Q: What does r2SCAN give for monoclinic W₂Mo₂SeTe₇ (space group No. 6) (+1% biaxial strain in the (001) plane)?
A: The DOS near EF (about ±0.4 eV) is 0.287 states/eV per atom.

Task: estimate the PBE+D3(BJ) result for tetragonal ZnSnO₂ (space group No. 99) (remark: doubtful: the cell is unstable against strain in DFT).
Answer: bulk elastic modulus 48 GPa

Q: What does LDA give for orthorhombic Ba₂SrHfTi₂O₉ (space group No. 65) (+2% biaxial strain in the (001) plane, other dimensions held)?
A: The calculated Eg^dir is 2.081 eV.

Q: What does PBEsol give for BaCuP (space group P63/mmc)?
A: The crystallographic density Dx is 5.708 g cm⁻³, the mean nearest-neighbour distance is 2.688 angstrom, the lattice parameter a is 4.124 angstrom, the c lattice constant is 9.160 angstrom and the mean Ba-site bond distance (CN = 12) is 3.303 angstrom.
In experiments on it, a = 4.239 Å (X-ray diffraction).

Q: What does GFN1-xTB (tight binding) give for Ga3AlP4 (space group Amm2) (-1% biaxial strain in the (001) plane)?
A: The elastic strain energy is 1.503 meV atom⁻¹ and the mean in-plane stress σ∥ (positive = tensile) is -1.097 GPa.

Q: What does GFN1-xTB (tight binding) give for zinc-blende gallium mononitride (space group No. 216)?
A: The bulk elastic modulus is 97 GPa.
Experiment gives GaN (hexagonal, P63mc) a bulk modulus of 188 GPa.

Q: What does LDA give for monoclinic indium monobismuthide (space group No. 12) (on the lattice of InSb)?
A: The DOS near EF (about ±0.2 eV) is 0.482 states/eV per atom and the average vF is 12.19 10⁵ m/s.

Task: estimate the r2SCAN result for orthorhombic diniobium pentoxide (space group No. 59).
Answer: calculated Eg^dir 3.266 eV
In the lab, Nb2O5 (orthorhombic, Pbam) shows a band gap of 3.5 eV.